{"compound": "Tl₂CrFeF₆", "space_group": "I4/mmm", "system": "neutral Liᵢ center, supercell size: 30 atoms", "method": "DFT-PBEsol", "remark": "doubtful", "maximum atom-resolved spin moment [Bohr magnetons]": 3.089}
{"compound": "HfNb₂Cr₂N₅", "space_group": "R3m", "system": "Fe_{Cr} center (site 1 of 2), 1 out of 8", "method": "r²SCAN+rVV10", "maximum atom-resolved spin moment [Bohr magnetons]": 3.367}
{"compound": "MgVO3", "space_group": "Cmcm", "method": "mBJ", "maximum atom-resolved spin moment [Bohr magnetons]": 0.937}
{"compound": "gadolinium molybdate", "space_group": "P-42₁m", "method": "DFT-r2SCAN", "maximum atom-resolved spin moment [Bohr magnetons]": 6.750}
{"compound": "Ta₃CrSe₈", "space_group": "P-6m2", "system": "Sb_{Ta} center (site 2 of 2), 1 out of 9", "method": "TASK", "remark": "not the ground state", "maximum atom-resolved spin moment [Bohr magnetons]": 3.315}
{"compound": "NaSr₃RuO₆", "space_group": "R-3c", "method": "DFT-r2SCAN", "remark": "not the ground state", "maximum atom-resolved spin moment [Bohr magnetons]": 1.773}
{"compound": "tolbachite (copper(II) chloride)", "space_group": "C2/m", "system": "atomically thin sheet, 1-layer-thick film", "method": "DFT (LDA)", "maximum atom-resolved spin moment [Bohr magnetons]": 0.460}
{"compound": "copper(II) tantalate", "space_group": "P-1", "method": "SCAN0", "maximum atom-resolved spin moment [Bohr magnetons]": 0.805}
{"compound": "double perovskite Ca₂ScOsO₆", "system": "(010) surface, film thickness 8.4 Å", "method": "HISS", "remark": "not the ground state", "maximum atom-resolved spin moment [Bohr magnetons]": 1.756}
{"compound": "Ba₄FeBi₃O₁₂", "space_group": "Im-3m", "method": "DFT-HSE06", "maximum atom-resolved spin moment [Bohr magnetons]": 4.088}
{"compound": "Fe₃CoPd₂Ni₆", "space_group": "Pm", "system": "neutral Co_{Pd} center (next to 4 Fe, 6 Ni and 2 Pd), supercell size: 24 atoms", "method": "DFT-HSE06", "maximum atom-resolved spin moment [Bohr magnetons]": 3.506}
{"compound": "CdHg3Se3Te", "space_group": "R3m", "system": "neutral Te-on-Cd antisite, 32-atom cell", "method": "DFT-HSE06", "maximum atom-resolved spin moment [Bohr magnetons]": 0.000}
{"compound": "monoclinic gadolinium niobate", "system": "P_{O} center (3-fold site), 1 out of 16", "method": "DFT-r2SCAN", "maximum atom-resolved spin moment [Bohr magnetons]": 6.786}
{"compound": "Cd₂CuP₂O₈", "space_group": "P-1", "system": "(001) surface, film thickness 6.5 Å", "method": "DFT-HSE06", "maximum atom-resolved spin moment [Bohr magnetons]": 0.765}
{"compound": "rosiaite-type manganese antimonate", "method": "DFT-PBEsol", "maximum atom-resolved spin moment [Bohr magnetons]": 4.354, "lab value": "MnSb2O6 (P321): ordered moment 4.6 μB (for Mn, at 2.6 K, by neutron diffraction, on a powder)"}
{"compound": "KMnCl3", "space_group": "P4/mbm", "system": "(100) surface, 3.4 Å film", "method": "HSE06+SOC", "remark": "not the ground state", "maximum atom-resolved spin moment [Bohr magnetons]": 4.570, "maximum on-site orbital magnetic moment (absolute value) [Bohr magnetons]": 0.001}